[PBE+D3(BJ)] WMoS2Se2 (No. 156) (remark: without LO-TO splitting): highest optical phonon frequency at Γ = 438 1/cm
[PET-OMat-S (machine-learned potential)] GaAl4P5 (No. 160) (remark: without LO-TO splitting): highest optical phonon frequency at Γ = 466 1/cm
[PET-OMat-S (machine-learned potential)] Na5YSe2S2 (No. 4) (remark: without LO-TO splitting): highest optical phonon frequency at Γ = 301 1/cm
[PBE+D3(BJ)] BiPTe2 (No. 156) (remark: without LO-TO splitting): highest optical phonon frequency at Γ = 254 1/cm
[GFN1-xTB (tight binding)] Al4PAs2Sb (Pm), -1.5% biaxial strain in the (010) plane (remark: without LO-TO splitting): highest optical phonon frequency at Γ = 438 1/cm
[EAM (force field)] Co3NiPt4 (No. 229) (remark: without LO-TO splitting): highest optical phonon frequency at Γ = 252 1/cm
[MACE-MPA-0+D3(BJ) (machine-learned potential)] InGaSSe (No. 187), at p = 4 GPa (remark: without LO-TO splitting): highest optical phonon frequency at Γ = 327 1/cm
[MACE-MPA-0 (machine-learned potential)] SnGeS4 (No. 65) (remark: without LO-TO splitting): highest optical phonon frequency at Γ = 318 1/cm
[PET-OMat-S (machine-learned potential)] MgGa2GeN4 (No. 82), (001) biaxial strain, ε∥ = +1.5%, ε⊥ = 0 (remark: without LO-TO splitting): highest optical phonon frequency at Γ = 638 1/cm
[DFT-PBE] In2GaAlO6 (No. 146) (remark: without LO-TO splitting): highest optical phonon frequency at Γ = 629 1/cm
[MACE-MPA-0 (machine-learned potential)] LaFePtGe2 (I-4m2) (remark: without LO-TO splitting): highest optical phonon frequency at Γ = 204 1/cm
[PET-OMat-S (machine-learned potential)] CaAuAs (No. 194), under biaxial strain of +2% in the (10-10) plane (remark: without LO-TO splitting): highest optical phonon frequency at Γ = 194 1/cm
[DFT-PBEsol] InCuO (No. 111) (remark: without LO-TO splitting): highest optical phonon frequency at Γ = 659 1/cm
[MACE-MPA-0 (machine-learned potential)] YTaS4 (No. 115) (remark: without LO-TO splitting): highest optical phonon frequency at Γ = 314 1/cm
[DFT-PBE] Ru2Al9 (No. 14) (remark: without LO-TO splitting): highest optical phonon frequency at Γ = 428 1/cm
[rigid-ion Morse (force field)] BaFe2ZrO6 (No. 123) (remark: without LO-TO splitting): highest optical phonon frequency at Γ = 881 1/cm
[SevenNet-l3i5+D3(BJ) (machine-learned potential)] Cs2AgGaCl6 (P-3m1) (remark: without LO-TO splitting): highest optical phonon frequency at Γ = 257 1/cm
[PBE+D3(BJ)] Zn3In2S6 (P3m1) (remark: without LO-TO splitting): highest optical phonon frequency at Γ = 386 1/cm
[DFT-PBE] rhombohedral KNbO3 (No. 160), uniaxial strain ε = +1% along [11-20] (remark: without LO-TO splitting): highest optical phonon frequency at Γ = 599 1/cm [experiment: unstrained KNbO3 (R3m): highest zone-centre phonon = 600 cm⁻¹ (A1(TO) frequency)]
[PET-OMat-S (machine-learned potential)] CuPt-ordered In2AsSb (remark: without LO-TO splitting): highest optical phonon frequency at Γ = 191 1/cm
[GFN1-xTB (tight binding)] zinc blende InAs, under biaxial strain of -1% in the (001) plane (remark: without LO-TO splitting): highest optical phonon frequency at Γ = 232 1/cm [experiment: unstrained InAs (zinc blende, F-43m): highest zone-centre phonon = 217.3 cm⁻¹ (300 K, Raman)]
[DFT-PBEsol] KO3Cl phase II (R3m) (remark: without LO-TO splitting): highest optical phonon frequency at Γ = 898 1/cm [experiment: KO3Cl (P21/m): highest zone-centre phonon = 982 cm⁻¹ (Raman)]
[DFT-PBE] Pb2TiSnO6 (Amm2) (remark: without LO-TO splitting): highest optical phonon frequency at Γ = 752 1/cm
[Tersoff (force field)] GeSi2 (C2/m), -3% biaxial strain in the (001) plane (remark: without LO-TO splitting): highest optical phonon frequency at Γ = 561 1/cm
[PET-MAD-S 1.6 (machine-learned potential)] ScYAlN3 (No. 156) (remark: without LO-TO splitting): highest optical phonon frequency at Γ = 706 1/cm
[DFT (LDA)] MgPbS2 (No. 123) (remark: without LO-TO splitting): highest optical phonon frequency at Γ = 224 1/cm
[PW91] antifluorite Mg2Pb, uniaxial strain ε = +3% along [001] (remark: without LO-TO splitting): highest optical phonon frequency at Γ = 196 1/cm
[PBE+D3(BJ)] ZrTiS2Se2 (No. 156), (0001) biaxial strain, ε∥ = -3%, ε⊥ = 0 (remark: without LO-TO splitting): highest optical phonon frequency at Γ = 368 1/cm
[PET-OMat-S (machine-learned potential)] InAlSe3 (No. 194) (remark: without LO-TO splitting): highest optical phonon frequency at Γ = 341 1/cm
[PET-OMAD-S (machine-learned potential)] Ta3Nb5N8 (Imm2) (remark: without LO-TO splitting): highest optical phonon frequency at Γ = 664 1/cm
[DFT-PBEsol] wurtzite SnC (P63mc) (remark: without LO-TO splitting): highest optical phonon frequency at Γ = 641 1/cm
[MACE-MPA-0+D3(BJ) (machine-learned potential)] In4Te2SeS (No. 156) (remark: without LO-TO splitting): highest optical phonon frequency at Γ = 238 1/cm